formula & symmetry & case & functional & remark & highest phonon wavenumber at q = 0 (without LO–TO splitting) [1/cm] & expt. \\
\hline
Rb2SeBr4 & I4/mmm, tetragonal & - & SG4 & without LO-TO splitting & 183 & - \\
half-Heusler ZrPdGe & - & - & PET-OMAD-S (machine-learned potential) & without LO-TO splitting & 213 & - \\
Sn3Ge2C & I-4m2, tetragonal & -1% uniaxial strain along [001] & DFT (PBEsol) & without LO-TO splitting & 435 & - \\
ScAlN2 & P-4m2, tetragonal & +1% biaxial strain in the (001) plane & DFT (PBEsol) & without LO-TO splitting & 640 & - \\
ZnS (zinc sulfide) & P3m1, trigonal & -1% biaxial strain in the (10-10) plane & PET-OMAD-S+D3(BJ) (machine-learned potential) & without LO-TO splitting & 359 & unstrained ZnS (F-43m): highest zone-centre phonon 277 cm⁻¹ (Raman scattering at room temperature) \\
AlVO4 (aluminum vanadate) & F-43m, cubic & - & DFT (r2SCAN) & without LO-TO splitting & 1055 & - \\
AuAgSn & F-43m, cubic & - & DFT (PBEsol) & without LO-TO splitting & 142 & - \\
Nb5Cr & Cmmm, orthorhombic & -3.6% biaxial strain in the (010) plane, other dimensions held & DFT (r2SCAN) & without LO-TO splitting & 273 & - \\
TiCoSi & P-62m, hexagonal & +2.4% uniaxial strain along [11-20] & DFT (PBEsol) & without LO-TO splitting & 445 & - \\
Ca4O3S & I-42m & at 12 GPa & DFT (PBEsol) & without LO-TO splitting & 486 & - \\
ZrIrP & F-43m, cubic & - & DFT (r2SCAN) & without LO-TO splitting & 254 & - \\
SrO & P42/mnm & on the lattice of BaO & DFT (r2SCAN) & without LO-TO splitting & 363 & unstrained SrO (Fm-3m): highest zone-centre phonon 227 cm⁻¹ (infrared dielectric response) \\
Pt5S3Se5Te2 & P3m1 & at 8 GPa & r2SCAN+D3(BJ) & without LO-TO splitting & 324 & - \\
Ti3Mo2 & R-3m & +2% biaxial strain in the (0001) plane & MACE-MPA-0 (machine-learned potential) & without LO-TO splitting & 215 & - \\
CsCaP & P4/nmm & -1% biaxial strain in the (001) plane & DFT (r2SCAN) & without LO-TO splitting & 249 & - \\
Bi2O2Te (bismuth oxytelluride) & I4/mmm, tetragonal & +1.6% biaxial strain in the (110) plane & hybrid DFT (HSE06) & without LO-TO splitting & 407 & - \\
RbMoF6 & R-3, rhombohedral & - & DFT (r2SCAN) & without LO-TO splitting & 670 & - \\
BaSrAuAs & F-43m & - & MACE-MPA-0 (machine-learned potential) & without LO-TO splitting & 106 & - \\
Cu2HgIn2Se5 & Cm, monoclinic & - & GAM & without LO-TO splitting & 193 & - \\
Ga4NP2Sb & P3m1 & +2% uniaxial strain along [1-100] & MACE-MPA-0 (machine-learned potential) & without LO-TO splitting & 486 & - \\
InBiS3 & Cmc2_1, orthorhombic & - & r2SCAN+D3(BJ) & without LO-TO splitting & 298 & - \\
SiSSe & C2/m, monoclinic & at 4 GPa & HSE06+D3 & without LO-TO splitting & 603 & - \\
rutile tin dioxide & - & +1.5% biaxial strain in the (100) plane & DFT (PBEsol) & without LO-TO splitting & 721 & unstrained SnO2 (rutile, P42/mnm): highest zone-centre phonon 779.5 cm⁻¹ (powder, 80 K, Raman spectroscopy) \\
Ta2Ti & I4/mmm, tetragonal & - & PET-OMAD-S (machine-learned potential) & without LO-TO splitting & 212 & - \\
HfTi2N2 & Immm, orthorhombic & - & hybrid DFT (HSE06) & without LO-TO splitting & 627 & - \\
Zn4SeTe3 & R3m & - & hybrid DFT (HSE06) & without LO-TO splitting & 219 & - \\
MgCdZnSe3 & P63mc & - & DFT (PBEsol) & without LO-TO splitting & 317 & - \\
Sc2InAlC & P4/mmm, tetragonal & - & DFT (PBEsol) & without LO-TO splitting & 745 & - \\
Y3RuNi2 & P4/mmm, tetragonal & - & MACE-MPA-0 (machine-learned potential) & without LO-TO splitting & 179 & - \\
CoNiCu4 & P4/mmm, tetragonal & - & DFT (r2SCAN) & without LO-TO splitting & 275 & - \\
Sn4Pb2SeTe5 & P3m1, trigonal & - & DFT (r2SCAN) & without LO-TO splitting & 137 & - \\
HfPt & P4/nmm, tetragonal & - & hybrid DFT (HSE06) & without LO-TO splitting & 149 & - \\